DFT results

Crystal  Space group  System  Functional  Remark  Result  measured
Sn2WMoS8  Pmm2, orthorhombic  biaxially strained by -4.5% in the (100) plane  r²SCAN+rVV10  -  density of states within about 0.4 eV of the Fermi level 0.298 states/eV per atom  -
cubic Sr2NiWO6  -  -  LDA  doubtful: the run may have ended in a false, metastable or unconverged electronic or spin state  volume 12 Å³/atom  Sr2NiWO6 (I4/m): volume = 12.22 Å³/atom (diffraction)
RbMgHBr2  Pmmm, orthorhombic  -  PBEsol  -  calculated smallest direct gap 4.004 eV  -
Sb2Te3  Pnma, orthorhombic  -  PBE+D3(BJ)  -  mean electron effective mass 0.20 m_e  -
RbKRhF6  F-43m, cubic  uniaxial strain ε = +0.75% along [001]  PBE  -  density of states within about 0.2 eV of the Fermi level 0.802 states/eV per atom; spin polarisation near the Fermi level -99.60 %; largest spin moment on one atom 0.678 μB  -
MgCuTe2  P3m1  -  PET-OMat-S (machine-learned potential)  -  formation energy -0.4 eV/atom  -
Bi2SeS2  -  sheet  PBE  -  calculated band gap 1.3 eV  -
SnSi4Ge5  I-4  -1% uniaxial strain along [100]  PET-OMat-S (machine-learned potential)  -  energy relative to the unstrained cell 0.727 meV/atom; uniaxial stress, positive in tension -0.971 GPa  -